Simulation summary

GGA-PBEsol gives hexagonal iron germanide (P6/mmm) a volume of 13.8 Å³ per atom. In experiments on FeGe (P213), the volume is 12.89 Å³/atom (diffraction).